First-principles data

At the GGA-PBEsol level, Ba4GeBr4 in P-43m (remark: without LO-TO splitting) shows a highest optical phonon frequency at Γ of 129 cm⁻¹.
At the GFN1-xTB (tight binding) level, GeSi3 in C2, monoclinic (biaxially strained by -4.5% in the (001) plane) (remark: without LO-TO splitting) shows a highest optical phonon frequency at Γ of 506 cm⁻¹. Experimentally, Si0.75Ge0.25 (diamond-type random alloy, Fd-3m) has a highest zone-centre phonon of 502 cm⁻¹ (film, 300 K, Raman scattering).
At the PET-OMat-S (machine-learned potential) level, TiNb2N3 in P-3m1 (remark: without LO-TO splitting) shows a highest optical phonon frequency at Γ of 544 cm⁻¹.
At the CHGNet 0.3.0 (machine-learned potential) level, GeSi in P2_1/m, monoclinic (biaxially strained by -2.4% in the (001) plane) (remark: without LO-TO splitting) shows a highest optical phonon frequency at Γ of 458 cm⁻¹. In the lab, Si0.5Ge0.5 (diamond-type random alloy, Fd-3m) shows a highest zone-centre phonon of 490 cm⁻¹ (film, 300 K, Raman scattering).